| crystal | symmetry | case | theory | result | experiment |
|---|---|---|---|---|---|
| CrCoNi2B4 | Pm | +1.5% biaxial strain in the (001) plane, other dimensions held | DFT (r2SCAN) | density of states within about 0.2 eV of the Fermi energy 0.464 states/eV per atom | - |
| ZnSn₃S₂Se₂ | I4/mmm, No. 139 | - | LAK | density of states within about 0.2 eV of the Fermi energy 0.070 states/eV per atom | - |
| ZrSi₂ | Fddd, No. 70 | biaxially strained by +1.5% in the (001) plane | DFT (PBEsol) | density of states within about 0.2 eV of the Fermi energy 0.341 states/eV per atom; elastic strain energy 6.903 meV atom⁻¹; mean in-plane stress σ∥ (positive = tensile) 4.299 GPa | - |
| BaSrCr2O6 | Fm-3m | +3% biaxial strain in the (001) plane | DFT (PBEsol) | density of states within about 0.2 eV of the Fermi energy 0.726 states/eV per atom; largest local magnetic moment (spin contribution) 1.623 μ_B; elastic strain energy 17.95 meV atom⁻¹; mean in-plane stress σ∥ (positive = tensile) 8.175 GPa | - |
| B2 AlRh | Pm3̄m, No. 221 | - | DFT (r2SCAN) | density of states within about 0.2 eV of the Fermi energy 0.240 states/eV per atom; mean Fermi speed 6.071 10⁵ m/s; modulus of rigidity (Hill average) 106.7 GPa; VRH Young's modulus 275.1 GPa; elastic modulus C11 331.9 GPa; elastic modulus C12 159.8 GPa | - |
| MoTiCN | P3m1, No. 156 | uniaxial strain ∥ [11̄00]: +1% | AM05 | density of states within about 0.2 eV of the Fermi energy 0.360 states/eV per atom; elastic strain energy 1.527 meV atom⁻¹; σ (uniaxial, tension positive) 4.729 GPa | - |
| Ti₂CN | R3̄m, No. 166 | biaxially strained by +1% in the (0001) plane | DFT (PBEsol) | density of states within about 0.2 eV of the Fermi energy 0.323 states/eV per atom; mean Fermi speed 6.029 10⁵ m/s; elastic strain energy 3.437 meV atom⁻¹; mean in-plane stress σ∥ (positive = tensile) 5.892 GPa | - |
| Hg₂Sb₂O₅ | P3̄m1, No. 164 | - | SCAN | density of states within about 0.2 eV of the Fermi energy 0.172 states/eV per atom | - |
| AlSb | - | free-standing 2D crystal | DFT (r2SCAN) | density of states within about 0.2 eV of the Fermi energy 0.420 states/eV per atom | - |
| Ga₂CoMn | Fm3̄m, No. 225 | - | DFT (LDA) | density of states within about 0.2 eV of the Fermi energy 1.514 states/eV per atom; mean Fermi speed 1.664 10⁵ m/s; spin polarization near EF -79.77 %; largest local magnetic moment (spin contribution) 1.185 μ_B | - |
| VTlP₂Br₂ | P6̄m2, No. 187 | in the InVP₂Br₂ lattice | PBE+D3(BJ) | density of states within about 0.2 eV of the Fermi energy 0.502 states/eV per atom | - |
| Ag₃Co | Cmmm, No. 65 | - | DFT (PBEsol) | density of states within about 0.2 eV of the Fermi energy 0.798 states/eV per atom; mean Fermi speed 4.024 10⁵ m/s; spin polarization near EF -62.75 %; largest local magnetic moment (spin contribution) 1.771 μ_B | - |
| Zr₂NTe | Pmm2, No. 25 | biaxially strained by +3% in the (100) plane | DFT (PBE) | density of states within about 0.2 eV of the Fermi energy 0.798 states/eV per atom; elastic strain energy 24.30 meV atom⁻¹; mean in-plane stress σ∥ (positive = tensile) 5.731 GPa | - |
| BC₂As | Pmm2, No. 25 | +2% biaxial (100) strain at constant perpendicular cell length | DFT (LDA) | density of states within about 0.2 eV of the Fermi energy 0.027 states/eV per atom; elastic strain energy 14.41 meV atom⁻¹; mean in-plane stress σ∥ (positive = tensile) 12.51 GPa | - |
| Mo₂RuSi₆ | P3̄m1, No. 164 | 6 GPa | PBEsol+SOC | density of states within about 0.2 eV of the Fermi energy 0.535 states/eV per atom | - |
| Sn₄Ag₂HfCa | P4/mmm, No. 123 | - | DFT (PBE) | density of states within about 0.2 eV of the Fermi energy 0.416 states/eV per atom | - |
| AlAuCa₆ | C2/m, No. 12 | - | WC | density of states within about 0.2 eV of the Fermi energy 1.017 states/eV per atom | - |
| NbCr₂N₃ | Immm, No. 71 | - | DFT (LDA) | density of states within about 0.2 eV of the Fermi energy 0.476 states/eV per atom; spin polarization near EF 8.85 %; largest local magnetic moment (spin contribution) 1.842 μ_B | - |
| Ru₄Nb₂TaTi | Amm2, No. 38 | 4 GPa | DFT (PBEsol) | density of states within about 0.2 eV of the Fermi energy 0.915 states/eV per atom | - |
| corundum-type Ti₂O₃ | R3̄c, No. 167 | +1% biaxial (101̄0) strain at constant perpendicular cell length | GFN1-xTB (tight binding) | density of states within about 0.2 eV of the Fermi energy 1.875 states/eV per atom; elastic strain energy 2.451 meV atom⁻¹; mean in-plane stress σ∥ (positive = tensile) 3.013 GPa | - |
| fcc Ir | - | - | DFT (PBE) | density of states within about 0.2 eV of the Fermi energy 0.940 states/eV per atom; mean Fermi speed 7.755 10⁵ m/s; modulus of rigidity (Hill average) 223.1 GPa; VRH Young's modulus 551.9 GPa; elastic modulus C11 586.7 GPa; elastic modulus C12 231.0 GPa | shear modulus = 214 GPa, Young's modulus = 528 GPa (fcc), C11 = 580 GPa (single crystal, 300 K), C12 = 242 GPa (fcc, 298 K) |
| LiCu2P2 | I4/mmm | +2.4% uniaxial strain along [001], other dimensions held | DFT (PBE) | density of states within about 0.2 eV of the Fermi energy 0.201 states/eV per atom; elastic strain energy 4.488 meV atom⁻¹ | - |
| C15 Al₂Sc | - | uniaxial strain ∥ [111]: -1.5% | DFT (PBEsol) | density of states within about 0.2 eV of the Fermi energy 0.605 states/eV per atom; elastic strain energy 2.083 meV atom⁻¹; σ (uniaxial, tension positive) -2.607 GPa | - |
| ReMoS₂Se₂ | P6̄m2, No. 187 | biaxially strained by +0.5% in the (0001) plane | r2SCAN+D3(BJ) | density of states within about 0.2 eV of the Fermi energy 0.508 states/eV per atom; elastic strain energy 0.485 meV atom⁻¹; mean in-plane stress σ∥ (positive = tensile) 0.815 GPa | - |
| SnCuO₂ | P4mm, No. 99 | 2 GPa | r2SCAN+D3(BJ) | density of states within about 0.2 eV of the Fermi energy 0.383 states/eV per atom; mean Fermi speed 3.897 10⁵ m/s | - |
| Sn₂Ag₃Ni₃ | Pmm2, No. 25 | - | DFT (PBEsol) | density of states within about 0.2 eV of the Fermi energy 0.589 states/eV per atom | - |
| Sn₂NiCu₃Ag₂ | Amm2, No. 38 | - | DFT (LDA) | density of states within about 0.2 eV of the Fermi energy 0.393 states/eV per atom | - |
| MoTi | R3̄m, No. 166 | - | DFT (PBE) | density of states within about 0.2 eV of the Fermi energy 1.303 states/eV per atom; ΔE (vs. Cmmm phase) 257.4 meV atom⁻¹ | - |
| AuPt | R3̄m, No. 166 | - | revPBE | density of states within about 0.2 eV of the Fermi energy 0.573 states/eV per atom; mean Fermi speed 6.440 10⁵ m/s | - |
| hcp Ni | P63/mmc | +3% biaxial strain in the (0001) plane | rSCAN | density of states within about 0.2 eV of the Fermi energy 1.972 states/eV per atom; spin polarization near EF -85.90 %; largest local magnetic moment (spin contribution) 0.735 μ_B | unstrained Ni (Fm-3m): ordered moment = 0.6 μB (for Ni, reduced to saturation at 0 K) |
| Al₆Ru₃Ti | Amm2, No. 38 | +2% biaxial (010) strain at constant perpendicular cell length | DFT (r2SCAN) | density of states within about 0.2 eV of the Fermi energy 0.362 states/eV per atom; elastic strain energy 13.32 meV atom⁻¹; mean in-plane stress σ∥ (positive = tensile) 7.148 GPa | - |
| Sn₂AuPd | P3̄m1, No. 164 | uniaxial strain ∥ [0001]: +0.75% | DFT (PBE) | density of states within about 0.2 eV of the Fermi energy 0.379 states/eV per atom; mean Fermi speed 8.891 10⁵ m/s; elastic strain energy 0.460 meV atom⁻¹; σ (uniaxial, tension positive) 0.704 GPa | - |